r2SCAN meta-GGA run on tetragonal NbBe4(102) slab (I4/mmm) finished: surface energy = 3.04 J/m2
r2SCAN+rVV10 run on tetragonal NaInGeSe4 (I-4) finished: magnetic moment per atom = 0.00 Bohr magnetons per atom
DFT (PBEsol) run on hexagonal Zr4GaN2(10-13) slab (P63/mmc) finished: work function Φ = 3.81 eV
evGW0 run on monoclinic SrZnAs2O7 (P21/c) finished: calculated energy band gap = 6.72 eV
r2SCAN+rVV10 run on triclinic Rb2MoAs2O9 (P-1) finished: elongation of the equilibrium crystal shape = 1.324, degree of flatness of the equilibrium particle shape = 1.39, area fraction of the dominant facet family in the Wulff shape = 21 %, area-weighted mean surface energy from the Wulff construction = 0.46 J/m2, energy of formation of a 5 nm nanocrystal = -1.786 eV/atom, sphericity of the Wulff shape = 0.89
r2SCAN meta-GGA run on monoclinic Tb5Ge3C (C2/m), treated as non-magnetic finished: E_form = -0.87 eV/atom
r2SCAN meta-GGA run on cubic ScPd (Pm-3m), treated as non-magnetic finished: E_form = -0.91 eV/atom [observed: ScPd (Pm-3m): formation enthalpy = -178.6 kJ/mol, or -0.9255 eV/atom (powder, direct synthesis calorimetry)]
r2SCAN meta-GGA run on monoclinic Ba(O2)2 (C2/c) (remark: the magnetic order is undecided) finished: largest atom-resolved magnetic moment = 0.42 μB, saturation magnetization = 0.32 T, E(lowest non-FM order) − E(FM) = 3 meV per magnetic atom